Computed values

Task: estimate the LDA result for SnHg2GeAs4 [I-42m].
Answer: V/N 26.0 Å^3/atom

Q: What does PBEsol give for ScYK2Te4 [P2/m]?
A: The V/N is 32.9 Å^3/atom.

Q: What does r2SCAN give for KRbTl2O2 [Cm]?
A: The V/N is 24.7 Å^3/atom.

Q: What does GFN1-xTB (tight binding) give for B5P2As2Sb [R3m]?
A: The V/N is 13.3 Å^3/atom.

When Mg2NF (I41/amd) is measured, the volume is 11.00 Å³/atom (diffraction).
Q: What does r2SCAN give for Mg2NF [R-3m]?
A: The V/N is 11.0 Å^3/atom.

Q: What does HSE06 give for NdOs2Al2B [P4/mmm]?
A: The V/N is 16.5 Å^3/atom.

Task: estimate the PET-MAD-S 1.6+D3(BJ) (machine-learned potential) result for TaKF6 [Fm-3m].
Answer: V/N 23.2 Å^3/atom

Task: estimate the PBEsol+D3 result for Mg2CaS3 [P-3m1].
Answer: V/N 18.9 Å^3/atom

Q: What does r2SCAN give for Pd3Hf5 [P4/mmm]?
A: The V/N is 19.1 Å^3/atom.

Task: estimate the PBEsol result for ordered Ag2Te0.25Se0.75 [P1].
Answer: V/N 19.8 Å^3/atom

Q: What does mBEEF give for AlIr3V2 [P4/mmm]?
A: The V/N is 13.3 Å^3/atom.

In the lab, unstrained PbSe (Fm-3m) shows a volume of 28.71 Å³/atom (diffraction).
Q: What does r2SCAN+rVV10 give for rock salt PbSe ((110)-plane biaxial strain: +0.5%)?
A: The V/N is 29.1 Å^3/atom.

Q: What does PET-OMAD-S (machine-learned potential) give for Au2Y [I4/mmm]?
A: The V/N is 20.1 Å^3/atom.

Task: estimate the r2SCANh result for In6PSb5 [C222] (P = 1.5 GPa).
Answer: V/N 32.2 Å^3/atom

Task: estimate the r2SCAN result for Al2ZnNiBa [I4mm].
Answer: V/N 21.3 Å^3/atom

Q: What does r2SCAN+rVV10 give for ZnCo4V3 [R-3m]?
A: The V/N is 11.7 Å^3/atom.

Task: estimate the r2SCAN result for NbTi2Si2 [P4/mbm] (under uniaxial strain of -1.5% in the [110] direction).
Answer: V/N 15.2 Å^3/atom

Task: estimate the LDA result for TiHgCu2Te4 [I-42m].
Answer: V/N 27.7 Å^3/atom

Task: estimate the HSE06 result for elpasolite LuNaCs2Br6.
Answer: V/N 36.7 Å^3/atom

Q: What does HSE06 give for ZnFeLa2O6 [R-3]?
A: The V/N is 11.6 Å^3/atom.

Q: What does PBEsol give for AgCuAu [P3m1]?
A: The V/N is 15.2 Å^3/atom.

Task: estimate the HSE06 result for Hf4N [Pm-3m].
Answer: V/N 18.3 Å^3/atom

Task: estimate the r2SCAN result for CsRhS2 [Immm].
Answer: V/N 29.3 Å^3/atom

Q: What does HSE12s give for TaZr2CN [C2]?
A: The V/N is 13.8 Å^3/atom.

As measured, unstrained SiSe2 (Ibam) has a volume of 28.25 Å³/atom (diffraction).
Q: What does OFR2 give for SiSe2 [I-42d] ((001)-plane biaxial strain: +2.4%)?
A: The V/N is 26.1 Å^3/atom.

Q: What does LDA give for Al6InSb3As4 [C2/m] (P = 4 GPa)?
A: The V/N is 19.5 Å^3/atom.

Task: estimate the r2SCAN result for Fe2RuOsP8 [C2/m] (under uniaxial strain of +1% in the [001] direction).
Answer: V/N 13.8 Å^3/atom

Q: What does PBEsol give for BiAcRb2S4 [P2/m] (P = 6 GPa)?
A: The V/N is 26.7 Å^3/atom.

Q: What does PET-MAD-S 1.6 (machine-learned potential) give for In3B2As5 [Imm2]?
A: The V/N is 21.5 Å^3/atom.

Task: estimate the PET-OMat-S (machine-learned potential) result for Pt2Ti2Sr [I4/mmm].
Answer: V/N 21.3 Å^3/atom

Q: What does SOGGA11 give for Ga2Al3N4As [R3m]?
A: The V/N is 12.7 Å^3/atom.

Task: estimate the HSE06 result for In2AlMgSr2 [P1].
Answer: V/N 29.0 Å^3/atom